AlIn3P2AsSb (space group P1) (+2% uniaxial strain along [010]) was studied in HISS, where its mean atomic volume equals 27 Å^3/atom.
YSbO$_{3}$ (space group R3m) was studied in PBEsol, where its mean atomic volume equals 17 Å^3/atom.
Cs2BeO2 (space group I4/mmm) was studied in HSE06, where its mean atomic volume equals 25 Å^3/atom.
When BiSbO4 (C2/c) is measured, the volume is 12.86 Å³/atom (293 K, diffraction). BiSbO4 (space group I41/a) was studied in r²SCAN, where its mean atomic volume equals 14 Å^3/atom.